Simulation summary

compound & symmetry & system & observed & method & remark & result \\
\hline
SbTa₂Ti₃ & P3̄m1, no. 164 & - & - & r2SCAN meta-GGA & - & mean atomic volume 17.8 Å3/atom \\
CeRuSn & C2/m, no. 12 & - & - & PBEsol with the coupling to phonons & - & electronic specific heat coefficient γ 5.92 mJ/(mol K²) \\
CuBC4N4 & P-43m & - & - & HSE06 hybrid DFT & - & theoretical band-gap energy 4.83 eV \\
orthorhombic mercuric oxide & - & - & density 11.14 g/cm³ (293 K, red form), cohesive energy 401.32 kJ/mol, or 2.0797 eV per atom (enthalpy of atomisation at 298.15 K) & r2SCAN+rVV10 & - & crystal density 11.22 g/cc; energy above the lowest-energy combination of other phases -417 meV/atom; atomisation energy per atom 2.24 eV/atom \\
Bi3TeS2 & P-3m1 & - & - & r2SCAN+rVV10 & - & E_f -0.29 eV/atom \\
SrRhHgH & P-6m2 & - & - & PBEsol, Reuss's bound at 300 K & - & Reuss lower bound on the bulk modulus at T = 300 K from GGA-PBEsol 73.8 GPa \\
YMgPb & I4/mmm & - & - & r2SCAN meta-GGA & - & logarithmic moment ω_log of the Eliashberg spectral function at the r2SCAN level 13.1 meV; twice the first moment of the Eliashberg function α²F(ω) in r2SCAN 50 meV² \\
CuPS₃ & P4₂/mnm, no. 136 & - & band gap 2.2 eV (298 K, UV-vis diffuse reflectance) & HSE06 hybrid DFT & - & theoretical band-gap energy 2.24 eV \\
Li₂Mo₂N₄Zn & R3̄m, no. 166 & - & - & HSE06 hybrid DFT & - & theoretical minimum direct band gap 2.40 eV \\
Al8C3N4 & R-3m & - & - & r2SCAN+rVV10 & - & charge-current spin polarization P_j (majority spin positive) 0.0 %; root mean square Fermi velocity 4.28 10⁵ m/s; lowest Drude plasma frequency in any crystal direction 0.05 eV; electron mean free path–resistivity product λρ_0 58.6 10⁻¹⁶ Ω m²; ρλ along the best axis 39.1 10⁻¹⁶ Ω m²; maximum directional plasma frequency ω_p,max 2.45 eV \\
As₂O₈SbTl & P3̄, no. 147 & - & - & HSE06 hybrid DFT & - & theoretical minimum direct band gap 4.54 eV \\
lithium tungstate-IV & C2/c, no. 15 & - & - & r2SCAN+rVV10 & - & total magnetic moment per atom 0.00 μ_B/atom \\
BaCd₂P₂ & P3̄m1, no. 164 & - & - & r2SCAN, averaged at 300 K & - & direction-averaged hole mass 0.43 m₀ \\
Lu2H5 & R-3m & - & - & r2SCAN+rVV10 & - & width of the transparency window above the lowest plasmon 0.10 eV; hyperbolic bandwidth 0.13 eV; C*_ab 0.00; CIE 1976 lightness (L*) 67; CIELAB red–green component 0.00; colour coordinate b* 0.00 \\
BaSrSi4 & I-4m2 & - & - & r2SCAN meta-GGA & - & total solar absorptance of a smooth, flat surface 46 %; quasi-static Q_LSPR (−ε_1/ε_2) at 555 nm 0.03; reflectance (555 nm) 40 %; T_vis (daylight, 10 nm thick film) 42 %; reflectivity difference ΔR between polarisations at λ = 555 nm 15 points; principal plasma energy ratio ħω_p,mid/ħω_p,max 1 \\
BeZr₂ & I4/mcm, no. 140 & - & - & DFT (PBEsol) & - & intrinsic coherence length ξ_0 22 nm; λ × mean-squared phonon energy 445 meV²; Fermi-surface variation of the superconducting energy gap Δ 26 %; intrinsic London penetration depth 78 nm; ω_ln 16.5 meV \\
AsAuNa₂ & Cmcm, no. 63 & - & - & r2SCAN+rVV10 & - & theoretical band-gap energy 0.45 eV \\
AcO₄Ta & Cmc2₁, no. 36 & - & - & r2SCAN meta-GGA & - & high-frequency dielectric constant 4.53; min ω_opt(Γ) 36 cm^-1; wavenumber of the highest vibrational mode at the Brillouin zone center with TO–LO splitting 824 cm^-1; mean polar phonon frequency 85 cm^-1; phonon contribution to the static relative permittivity 62.9 \\
BaZn₄ & I4/mmm, no. 139 & - & - & r2SCAN meta-GGA & - & total magnetic moment per atom 0.00 μ_B/atom \\
OsPSc & P6̄2m, no. 189 & - & - & r2SCAN meta-GGA & - & crystal density 9.86 g/cc; energy above the lowest-energy combination of other phases 38 meV/atom; atomisation energy per atom 6.27 eV/atom; Fermi-level density of states 0.31 per eV per atom \\
LiPdTlZr & F4̄3m, no. 216 & - & - & r2SCAN+rVV10 & without LO-TO splitting & ω_max(Γ) 365 cm^-1 \\
BrF₂GeNa & P2₁/m, no. 11 & - & - & HSE06 hybrid DFT & - & theoretical minimum direct band gap 4.94 eV \\
CTi₃Zn & Pm3̄m, no. 221 & wavelength: 633, thickness: 10 & - & DFT (PBEsol) & - & colour coordinate b* 6; C*_ab 9; total solar absorptance of a smooth, flat surface 48 %; T_vis (daylight, 10 nm thick film) 17 %; hyperbolic bandwidth 0.00 eV; reflectivity difference ΔR between polarisations at λ = 633 nm 0 points \\
CdMgP₄Sn₂ & I4̄2m, no. 121 & - & - & r2SCAN with independent particles and r2SCAN's gap & - & independent-particle electronic dielectric constant 9.94; polarization anisotropy of the absorption onset 0.24 eV \\
B₂C₂Li & P3̄m1, no. 164 & - & - & r2SCAN+rVV10, from the Fermi surface & - & mean plasma frequency 6.16 eV \\
B₄NdOs₄ & P4₂/n, no. 86 & - & - & r2SCAN+rVV10 & - & E_f -0.42 eV/atom \\
BrClSi & P2₁/m, no. 11 & temperature: 300, carriers: holes, doping: 19 & - & r2SCAN's bands with HSE06's correction to the gap (with spin-orbit coupling) & - & theoretical E_g (with SOC) 2.65 eV \\
AlF₂H₂Rb & P4/mmm, no. 123 & - & - & r2SCAN+rVV10 & - & crystal density 3.20 g/cc; energy above the lowest-energy combination of other phases 41 meV/atom; atomisation energy per atom 3.79 eV/atom \\
nordenskiöldine (B₂CaO₆Sn) & - & - & - & r2SCAN meta-GGA & - & conduction-band density of states effective mass 0.73 m₀; electron effective mass in the lightest direction 0.59 m₀; heaviest principal electron mass 1.28 m₀; interband spacing to the next-higher band at the electron band edge 2.81 eV; hole DOS mass 9.80 m₀; m_h* along the lightest direction 2.48 m₀ \\
GeLaLiSe₄ & P2₁, no. 4 & - & - & DFT (PBEsol) & - & theoretical band-gap energy 1.61 eV \\
inverse perovskite strontium lithium hydride & - & - & - & the Bethe-Salpeter equation for an X-ray absorption spectrum (on r2SCAN's bands) & - & BSE absorption cross-section at the first Li K-edge peak 8.390 Mb \\
B₂KRh₂ & I4/mmm, no. 139 & - & - & r2SCAN meta-GGA & - & line resistivity at 8 nm linewidth and 300 K (square cross-section, r2SCAN) 22.2 μΩ·cm \\